DFT results

In2Ga2AlAs5 (Cm) was studied in DFT-LDA, where its mean atomic volume equals 24 Å^3/atom. Within PET-OMat-S (machine-learned potential), Fe (Fm3̄m) is found to have a mean atomic volume of 10 Å^3/atom. In experiments on Fe (Im-3m), the volume is 11.84 Å³/atom (diffraction). Within DFT (PBEsol), Hg₂STe (R3m) is found to have a mean atomic volume of 30 Å^3/atom. Within MACE-MPA-0+D3(BJ) (machine-learned potential), CdZnSiO4 (I212121) is found to have a mean atomic volume of 13 Å^3/atom. B3 AlAs was studied in GFN1-xTB (tight binding), where its mean atomic volume equals 22 Å^3/atom. In experiments on it, the volume is 22.67 Å³/atom (diffraction). Within DFT-LDA, K2SnO3 (Pnma) is found to have a mean atomic volume of 17 Å^3/atom. In experiments on it, the volume is 17.66 Å³/atom (diffraction). Within DFT (PBEsol), SnSiO₄ (Pc) is found to have a mean atomic volume of 17 Å^3/atom. Within PET-OMat-S (machine-learned potential), HfTi₂ (C2/m) is found to have a mean atomic volume of 19 Å^3/atom. Zr₆CN₅ (C2/m) was studied in SevenNet-0 (machine-learned potential), where its mean atomic volume equals 12 Å^3/atom. Within SevenNet-0 (machine-learned potential), GaSc₃SeTe₅ (Pm) is found to have a mean atomic volume of 31 Å^3/atom. HfPtSi₂ (Pmn2₁) was studied in DFT (PBE), where its mean atomic volume equals 16 Å^3/atom. theta-Al₂Cu (I4/mcm) was studied in PET-OMat-S (machine-learned potential), where its mean atomic volume equals 15 Å^3/atom. Experiment gives it a volume of 14.96 Å³/atom (diffraction). Within r2SCAN meta-GGA, Ni₄SnSi₃ (Pmm2) is found to have a mean atomic volume of 13 Å^3/atom. BiSb₃SeS₂Te₃ (Cm) was studied in PBE+D3(BJ), where its mean atomic volume equals 28 Å^3/atom. Within DFT (PBE), Fe₆PtSi (P4/mmm) is found to have a mean atomic volume of 12 Å^3/atom. In₂GaAlAs₂N₂ (Pm) was studied in DFT-LDA, where its mean atomic volume equals 18 Å^3/atom.